First-principles data

According to DFT-LDA, monoclinic ordered CdS₀.₇₅Te₀.₂₅ in #8 has a m_e* of 0.09 m₀.
According to WC, cubic CuLi₃ in #221 (remark: doubtful) has a mean Fermi speed of 6.628 10⁵ m/s.
At the PET-OMAD-S+D3(BJ) (machine-learned potential) level, rhombohedral MoSTe in #160 (at 1 GPa) shows a V/N of 19 Å^3/atom.
At the DFT (PBEsol) level, Cu3In2ScO6 in P-3m1 shows a lowest zone-centre optic mode frequency (negative when imaginary) of 26.40 1/cm.
According to PET-OMat-S (machine-learned potential), orthorhombic GaInNAs in #25 has an enthalpy of formation of 0.0 eV/atom.
According to PBE+U, orthorhombic NdMnO₃ (neodymium manganite) in #62 has a V/N of 12 Å^3/atom. Experiment gives it a volume of 11.90 Å³/atom (diffraction).
At the DFT (PBEsol) level, tetragonal ordered Hf₀.₇₅Zr₀.₂₅S₂ in #121 shows a V/N of 20 Å^3/atom.
According to DFT (PBE), InAlSb2 in R3m (+6.75% shear strain between [11-20] and [0001]) (remark: doubtful: the gap is so narrow that the bands may be crossed or inverted) has a computed E_g of 0.1 eV.
According to MACE-MPA-0 (machine-learned potential), SnO in Fm-3m (remark: doubtful: it includes the strain energy of another functional's geometry) has an enthalpy of formation of -0.9 eV/atom. As measured, SnO (romarchite, P4/nmm) has a formation enthalpy of -285.8 kJ/mol.
At the DFT (PBEsol) level, wurtzite GaN in P63mc (+4.5% biaxial strain in the (0001) plane) shows an E_strain of 52.88 meV per atom.
At the BLYP level, WC-type molybdenum monocarbide shows an enthalpy of formation of -0.2 eV/atom. In experiments on it, the formation enthalpy is -8.4 kJ/mol (simple hexagonal, 298 K).
According to DFT (PBEsol), trigonal AuInSb₂ in #156 has a near-Fermi-level density of states (DOS, window half-width ≈ 0.2 eV) of 0.521 states/eV per atom and a mean Fermi speed of 6.586 10⁵ m/s.
At the HSE06@PBE level, tetragonal SnBaCs₂Br₂Cl₄ in #139 shows a computed min. direct gap of 4.055 eV.
According to DFT (PBEsol), cubic cesium zirconium iodide has a G_VRH of 5.95 GPa, an isotropic Young's modulus in the Voigt–Reuss–Hill (VRH) scheme of 15.13 GPa, a second-order elastic constant C11 of 16.40 GPa, a second-order elastic constant C12 of 8.41 GPa and a second-order elastic constant C44 of 7.76 GPa.
According to r2SCAN meta-GGA, monoclinic NiFeP₂Cl₂ in #6 (at 6 GPa) (remark: doubtful: two programs disagree under PBEsol) has a cell length a of 5.217 Å.
According to HSE06@PBE, MgCd2ZnS4 in P3m1 has a computed min. direct gap of 2.690 eV.